First-principles data

crystal & symmetry & case & functional & remark & result & measured \\
\hline
InMn$_{4}$Zr & F-43m & parallel spin alignment & PBEsol & - & lattice parameter a 6.870 Å; volumetric mass density 8.721 g/cm3; mean distance to the closest neighbouring atom 2.555 Å & - \\
Li2InGaTe4 & I-42m & - & AM05 & - & computed min. direct gap 0.816 eV & - \\
CHf$_{2}$Mn$_{2}$Si$_{2}$ & I4/mmm & ferromagnetic & HSE06 & - & mean density of states in a window of roughly ±0.4 eV centred on E$_{F}$ 0.353 states/eV per atom; spin polarization near E$_{F}$ 8.71 %; maximum site-projected spin moment 1.585 Bohr magnetons & - \\
NbO$_{11}$PbTaV$_{2}$ & R3m & (0001) plane strained biaxially by +2% & HSE06 & - & computed band gap 3.8 eV & - \\
Al$_{4}$Pt$_{2}$W & R-3m & - & r2SCAN & - & volumetric mass density 10.35 g/cm3; mean distance to the closest neighbouring atom 2.541 Å; lattice parameter a 4.280 Å; c 20.69 Å; ⟨d$_{NN}$⟩ (W site, 14-fold coordination) 2.823 Å & - \\
CdP2 & Pna21 & at 3 GPa & r2SCAN & - & V/N 22 Å3/atom & CdP2 (Pna21) at ambient pressure: volume 23.07 Å³/atom (diffraction) \\
ordered Si$_{0.5}$Ge$_{0.25}$Sn$_{0.25}$ & Pmm2 & (001) plane strained biaxially by +4.5% & GFN1-xTB (tight binding) & without LO-TO splitting & highest Γ-point phonon frequency 419 cm-1 & - \\
Pd20AgAu3 & I4/mmm & +0.8% uniaxial strain along [110] & PET-OMat-S (machine-learned potential) & - & V/N 16 Å3/atom & - \\
AgCl$_{6}$FrKLa & F-43m & - & PET-MAD-S 1.6 (machine-learned potential) & without LO-TO splitting & highest Γ-point phonon frequency 292 cm-1 & - \\
AlCa$_{8}$CdHg$_{6}$ & Cmmm & - & r2SCAN & - & heat of formation -0.5 eV/atom & - \\
Sc5AlTe4 & I4/m & at 0.5 GPa & r2SCAN & - & mean density of states in a window of roughly ±0.2 eV centred on E$_{F}$ 0.481 states/eV per atom & - \\
HgIn$_{2}$Pt$_{3}$ & P4/mmm & - & PBEsol & - & V/N 17 Å3/atom & - \\
Lu2Mn2O3Se2 & I4/mmm & - & PBEsol & not the ground state; without LO-TO splitting & highest Γ-point phonon frequency 646 cm-1 & - \\
Ge$_{8}$PbSi$_{3}$ & P3m1 & - & PBEsol & - & V/N 23 Å3/atom & - \\
Cs2LiInCl6 & Fm-3m & - & GW (G0W0 from r2SCAN) & - & computed min. direct gap 5.631 eV & - \\
C$_{5}$H$_{3}$I$_{2}$N & Fmm2 & P = 3 GPa & r2SCAN+D3(BJ) & - & conduction-band effective mass 0.73 m_0 & - \\
C$_{10}$H$_{8}$Br$_{2}$Cl$_{2}$N$_{2}$Pd & P-1 & P = 0.5 GPa & HSE06+D3(BJ) & - & computed min. direct gap 4.199 eV & - \\
Br$_{2}$Cl$_{4}$TeTl$_{2}$ & I4/mmm & - & LDA & - & minimum optical phonon frequency ω$_{min}$ at the Γ point (imaginary modes negative) -58.16 cm-1 & - \\
K3SeO4F & I4/mcm & - & SevenNet-0 (machine-learned potential) & - & V/N 18 Å3/atom & - \\
infinite-layer GdNiO$_{2}$ & - & P = 12 GPa & r2SCAN & - & magnetic moment per atom 2.0 μB per atom & - \\
Ge$_{2}$LuO$_{7}$Sc & C2 & - & LDA & - & hole conductivity effective mass (directional harmonic mean) 2.359 m_0 & - \\
Hf$_{3}$Se$_{9}$TeTi$_{2}$ & P3m1 & - & OFR2 & doubtful: the average over energy may be far from the value at the Fermi level itself, and can even change the other way & mean density of states in a window of roughly ±0.4 eV centred on E$_{F}$ 0.234 states/eV per atom & - \\
β-Li$_{3}$O$_{4}$Ta & - & +2% uniaxial deformation along [001] & HSE06 & - & distance from O to its farthest first-shell neighbor 2.271 Å; ⟨ε$_{⊥}$⟩ -0.611 % & - \\
CO2 & P42/mnm & started as P41212 & AFQMC & - & atomization energy per atom 5.692 eV/atom & - \\
S & P3$_{2}$21 & (11-20) plane strained biaxially by +4.5% & r2SCAN+D3(BJ) & - & V/N 25 Å3/atom & unstrained S (Fddd): volume 25.76 Å³/atom (298 K, diffraction) \\
Co$_{4}$Pd & C2/m & - & r2SCAN & - & magnetic moment per atom 1.6 μB per atom & - \\
Mo2ZnC & R-3m & - & PET-OMAD-S (machine-learned potential) & - & elastic constant C$_{44}$ 63.67 GPa; Poisson's ratio (Hill) 0.316; polycrystalline longitudinal sound velocity 5.588 km/s; shear sound speed (polycrystalline) 2.900 km/s; elastic Debye temperature θ$_{D}$ 410.6 K & - \\
Ta2W3 & R-3m & -4.5% uniaxial strain along [0001] & vdW-DF-cx & - & mean density of states in a window of roughly ±0.2 eV centred on E$_{F}$ 0.514 states/eV per atom; E$_{strained}$ − E$_{unstrained}$ 36.44 meV atom⁻¹; uniaxial stress (tension positive) -17.12 GPa & - \\
Ge$_{4}$Lu$_{3}$Sc & Cm & - & r2SCAN & - & shortest Ge–neighbor distance in the first coordination shell 2.642 Å; distance from Ge to its farthest first-shell neighbor 3.150 Å & - \\
Y4Ti3O12 & R-3 & - & TM & - & conduction-band effective mass 1.67 m_0 & - \\
F$_{2}$NbO$_{8}$Sn$_{2}$V & Cm & - & HSE06 & - & V/N 16 Å3/atom & - \\
Zr2VS4Te2 & Cm & - & MS1 & doubtful: it includes the strain energy of another functional's geometry & heat of formation -1.1 eV/atom & - \\